According to DFT-LDA, cubic LiH [Fm-3m] (+2% uniaxial strain parallel to [111]) has a volume of 7.6 Å³ per atom. As measured, unstrained LiH (Fm-3m) has a volume of 8.45 Å³/atom (diffraction).